rock-salt USb: calculated and measured properties

Lattice constant a
- calculated, DFT (PBEsol): 6.092 Å
- expt.: 6.19 Å (NaCl type, x-ray diffraction)

Band gap
- calculated, r²SCAN-L: 0.00 eV
- calculated, AM05+SOC: 0.00 eV
- calculated, TM: 0.00 eV
- calculated, optB86b-vdW: 0.00 eV
- calculated, hybrid DFT (HSE06): 0.00 eV
- calculated, DFT (r2SCAN): 0.00 eV
- calculated, MS0: 0.00 eV
- calculated, TASK: 0.00 eV
- calculated, DFT (LDA): 0.00 eV
- calculated, rMS-RPBEl: 0.00 eV
- calculated, HISS: 0.00 eV
- calculated, rVV10: 0.00 eV
- calculated, PBEsol+SOC: 0.00 eV
- calculated, DFT (PBEsol): 0.00 eV
- expt.: 0 eV (NaCl type, metallic, no gap)

Density
- calculated, DFT (PBEsol): 10.57 g/cm³
- expt.: 9.98 g/cm³ (NaCl type)

Bulk modulus
- calculated, DFT (LDA): 84.49 GPa
- calculated, SevenNet-l3i5 (machine-learned potential): 68.74 GPa
- expt.: 72.7 GPa (X-ray powder diffraction in a diamond-anvil cell)
- expt.: 73 GPa

Formation energy
- calculated, MACE-MPA-0 (machine-learned potential): -0.145 eV/atom
- calculated, DFT (LDA): 0.113 eV/atom
- calculated, MS0: 0.12 eV/atom
- calculated, DFT (r2SCAN): -0.686 eV/atom
- calculated, DFT (PBEsol): 0.023 eV/atom
- calculated, PET-OMat-S (machine-learned potential): -0.175 eV/atom
- calculated, hybrid DFT (HSE06): -1.028 eV/atom
- calculated, rVV10: -0.258 eV/atom
- expt.: -138.5 kJ/mol, or -0.7177 eV/atom (formation enthalpy, 298.15 K, direct reaction calorimetry)
- expt.: -139 kJ/mol, or -0.718 eV/atom (formation enthalpy, 298.15 K, direct reaction calorimetry)
- expt.: -138.1 kJ/mol, or -0.7155 eV/atom (formation enthalpy, 298.15 K, National Bureau of Standards selected thermochemical value)

Volume
- calculated, hybrid DFT (HSE06): 32.54 Å³/atom
- calculated, DFT (PBEsol): 28.26 Å³/atom
- calculated, MACE-MPA-0 (machine-learned potential): 29.85 Å³/atom
- calculated, PET-OMat-S (machine-learned potential): 30.05 Å³/atom
- calculated, optB86b-vdW: 28.93 Å³/atom
- calculated, MS0: 28.28 Å³/atom
- calculated, HISS: 33.37 Å³/atom
- calculated, SevenNet-l3i5 (machine-learned potential): 29.8 Å³/atom
- calculated, r²SCAN-L: 32.06 Å³/atom
- calculated, DFT (r2SCAN): 32.09 Å³/atom
- calculated, rVV10: 31.41 Å³/atom
- calculated, DFT (LDA): 27.55 Å³/atom
- expt.: 29.45 Å³/atom (diffraction)
- expt.: 29.66 Å³/atom (diffraction)
- expt.: 29.85 Å³/atom (diffraction)